Calculated properties

We ran PBE+D3(BJ) on TiPt<sub>2</sub>SeTe<sub>5</sub> in P3m1 and found that its formation energy from the elements is -0.52 eV atom⁻¹. We ran PET-MAD-S 1.6 (machine-learned potential) on InScN2 in P3m1 and found that its formation energy from the elements is -1.02 eV atom⁻¹. We ran PBEsol+D3(BJ) on alpha-cesium lead iodide and found that its formation energy from the elements is -1.44 eV atom⁻¹. When CsPbI3 (Pnma) is measured, the formation enthalpy is -538.9 kJ/mol, or -1.117 eV/atom (solution calorimetry in DMSO). When zinc tin nitride in Pm is calculated with rev-vdW-DF2 (remark: doubtful: it includes the strain energy of another functional's geometry), the formation energy from the elements is 0.09 eV atom⁻¹. We ran DFT (LDA) on SrCaNb2O6 in P4/mmm (remark: doubtful: it includes the strain energy of another functional's geometry) and found that its formation energy from the elements is -3.22 eV atom⁻¹. We ran MACE-MPA-0 (machine-learned potential) on Hf<sub>2</sub>ZrCN<sub>2</sub> in I4/mmm and found that its formation energy from the elements is -1.58 eV atom⁻¹. We ran SCAN on In<sub>2</sub>Ga<sub>4</sub>As<sub>5</sub>Sb in P3m1 (remark: doubtful: it includes the strain energy of another functional's geometry) and found that its formation energy from the elements is -0.28 eV atom⁻¹. We ran DFT-PBEsol on ordered Mg<sub>0.25</sub>Cd<sub>0.5</sub>Zn<sub>0.25</sub>S in P3m1 (P3m1 atomic arrangement with 30% mixed pairs) and found that its formation energy from the elements is -0.86 eV atom⁻¹. When Sr<sub>2</sub>HfPbO<sub>6</sub> in Fm-3m is calculated with DFT (LDA), the formation energy from the elements is -2.89 eV atom⁻¹. We ran SCAN on AlB<sub>2</sub>N<sub>3</sub> in R-3c (remark: doubtful: it includes the strain energy of another functional's geometry) and found that its formation energy from the elements is -1.22 eV atom⁻¹. When Pb2HfTiO6 in Pmm2 is calculated with DFT-PBEsol, the formation energy from the elements is -2.47 eV atom⁻¹. We ran DFT-PBEsol on K6ZnS4 in P63mc and found that its formation energy from the elements is -1.11 eV atom⁻¹. When Zn<sub>4</sub>SeO<sub>7</sub> in F-43m is calculated with DFT (LDA), the formation energy from the elements is -1.27 eV atom⁻¹. When ordered Cd<sub>0.5</sub>Mg<sub>0.5</sub>O in P4/nmm is calculated with rev-vdW-DF2, the formation energy from the elements is -1.59 eV atom⁻¹. We ran DFT-r2SCAN on Sr2ZrSnO6 in I4/m (remark: doubtful: it includes the strain energy of another functional's geometry) and found that its formation energy from the elements is -3.09 eV atom⁻¹. We ran DFT-PBEsol on WGa<sub>4</sub> in Immm and found that its formation energy from the elements is 0.22 eV atom⁻¹. When GaBSb<sub>2</sub> in R3m is calculated with DFT-PBE, the formation energy from the elements is 0.28 eV atom⁻¹. When Nb<sub>2</sub>Si<sub>3</sub>C<sub>3</sub>Sn<sub>2</sub> in R3m is calculated with optB86b-vdW (remark: doubtful: it includes the strain energy of another functional's geometry), the formation energy from the elements is 0.37 eV atom⁻¹. When TeSe in F-43m is calculated with DFT-PBEsol, the formation energy from the elements is 0.49 eV atom⁻¹. We ran DFT-PBEsol on ordered Ge<sub>0.875</sub>Si<sub>0.125</sub> in P3m1 and found that its formation energy from the elements is 0.01 eV atom⁻¹. When SnSi<sub>2</sub>CGe<sub>2</sub> in P3m1 is calculated with TPSS (remark: doubtful: it includes the strain energy of another functional's geometry), the formation energy from the elements is 0.40 eV atom⁻¹. When CsCl-type CuZr is calculated with DFT-r2SCAN, the formation energy from the elements is -0.13 eV atom⁻¹. When 15R-silicon carbide is calculated with DFT-PBEsol, the formation energy from the elements is -0.27 eV atom⁻¹. Measurements on it find a formation enthalpy of -65.6 kJ/mol (15R, 298 K). When Co<sub>3</sub>Al<sub>4</sub> in C2/m is calculated with DFT-PBE (remark: doubtful: it includes the strain energy of another functional's geometry), the formation energy from the elements is -0.21 eV atom⁻¹. We ran PET-MAD-S 1.6 (machine-learned potential) on ordered Ta<sub>0.25</sub>Nb<sub>0.75</sub>SSe in P3m1 (remark: doubtful: it includes the strain energy of another functional's geometry) and found that its formation energy from the elements is -1.08 eV atom⁻¹. When Ge2SnTiO6 in P4/mmm is calculated with MACE-MPA-0 (machine-learned potential), the formation energy from the elements is -1.60 eV atom⁻¹. We ran MACE-MPA-0 (machine-learned potential) on InGaBN<sub>3</sub> in Cm and found that its formation energy from the elements is -0.28 eV atom⁻¹. When SrPbRu<sub>2</sub>O<sub>6</sub> in I-42m is calculated with r2SCAN+rVV10 (remark: doubtful: it includes the strain energy of another functional's geometry), the formation energy from the elements is -1.69 eV atom⁻¹. We ran PET-MAD-S 1.6 (machine-learned potential) on Cu2ZnTiS4 in I-42m and found that its formation energy from the elements is -0.93 eV atom⁻¹. We ran DFT-r2SCAN on MnFeF<sub>4</sub> in Cmmm (remark: doubtful: it includes the strain energy of another functional's geometry) and found that its formation energy from the elements is -2.63 eV atom⁻¹. We ran DFT-r2SCAN on Ag4PdCuSn2 in Pm (remark: doubtful: it includes the strain energy of another functional's geometry) and found that its formation energy from the elements is -0.03 eV atom⁻¹. When MnRu3 in Cmmm is calculated with DFT-r2SCAN (remark: doubtful: it includes the strain energy of another functional's geometry), the formation energy from the elements is 0.31 eV atom⁻¹.